DFT results

When AuLaO3 [Ama2] is calculated with SevenNet-l3i5 (machine-learned potential), the volume per atom is 15.5 A^3/atom. Measurements on AuLaO3 (Pbcm) find a volume of 15.02 Å³/atom (diffraction).
We ran GGA-PBEsol on BaNiPF [P4/nmm] (-0.8% biaxial strain in the (001) plane) and found that its volume per atom is 18.0 A^3/atom.
When Al3InSc6Zn2 [I4mm] is calculated with r²SCAN, the volume per atom is 19.5 A^3/atom.
We ran r²SCAN on BaLaPt2Zn2 [P-3m1] and found that its volume per atom is 24.3 A^3/atom.
We ran GGA-PBEsol on CdLiNaO2 [P3m1] (-1.5% biaxial strain parallel to (11-20)) and found that its volume per atom is 12.1 A^3/atom.
We ran SevenNet-0 (machine-learned potential) on ZrGeO4 [Cmmm] and found that its volume per atom is 11.5 A^3/atom. Experiment gives ZrGeO4 (I41/a) a volume of 10.41 Å³/atom (diffraction).
When La2SbSe [P4/mmm] is calculated with r2SCAN+D3(BJ), the volume per atom is 31.5 A^3/atom.
We ran PET-OMat-S (machine-learned potential) on Ir2Cu2Ni [R-3m] and found that its volume per atom is 13.0 A^3/atom.